| formula | symmetry | system | method | remark | highest Γ-point phonon frequency [cm⁻¹] | experiment |
|---|---|---|---|---|---|---|
| Cu3PSe4 | P-43m, cubic | -0.5% biaxial strain parallel to (001) | SevenNet-l3i5 (machine-learned potential) | without LO-TO splitting | 274 | - |
| ordered Sn0.25Si0.125Ge0.625 | Cm, monoclinic | +2% biaxial strain parallel to (001) | r²SCAN | without LO-TO splitting | 364 | - |
| K2MgSnTe4 | I-42m, tetragonal | - | r²SCAN | without LO-TO splitting | 251 | - |
| ordered Ge0.875Si0.125 | Cm, monoclinic | - | Tersoff (force field) | without LO-TO splitting | 423 | - |
| chromatite (CaCrO4) | - | - | GGA-PBEsol | without LO-TO splitting | 942 | - |
| cubic S2Ti | Fd-3m, cubic | under +6.75% shear between [110] and [001] | PET-OMat-S (machine-learned potential) | without LO-TO splitting | 372 | - |
| CaCd3Zn | I4mm | - | GGA-PBEsol | without LO-TO splitting | 197 | - |
| ordered Cd0.25Hg0.25Zn0.5Te | Amm2, orthorhombic | - | GGA-PBEsol | without LO-TO splitting | 172 | - |
| ordered Sn1.5Si1.5C | P3m1, trigonal | - | r²SCAN | without LO-TO splitting | 798 | - |
| AlAsGa3N3 | P3m1, trigonal | under +3.6% shear between [1-100] and [11-20] | PET-OMat-S (machine-learned potential) | without LO-TO splitting | 610 | - |
| cubic PbTiO3 | Pm-3m | - | r²SCAN | without LO-TO splitting | 485 | PbTiO3 (tetragonal perovskite, P4mm): highest zone-centre phonon 626.8 cm⁻¹ (ceramic, 300 K, unpolarised Raman) |
| ordered TiS0.4Se1.2Te0.4 | P3m1, trigonal | +1% biaxial strain parallel to (0001) | rVV10 | without LO-TO splitting | 331 | - |